filled β-cristobalite-type CsTaN2 (Fd-3m): theory against experiment

Band gap. Calculations give 2.11 eV with PBEsol, 2.14 eV with PBE, 3.14 eV with HSE06, 2.13 eV with LDA, 2.83 eV with mBJ, 2.71 eV with LAK, 2.89 eV with TASK, 2.52 eV with r2SCAN, 4.04 eV with r2SCAN0, 2.07 eV with optB88-vdW, 2.13 eV with WC, 3.26 eV with N12-SX and 2.54 eV with r2SCAN+rVV10. In the lab it is 2.2 eV (powder, diffuse reflectance).

Lattice constant a. Calculations give 8.882 Å with HSE06. In the lab it is 8.743 Å and 8.779 Å (293 K, powder X-ray diffraction).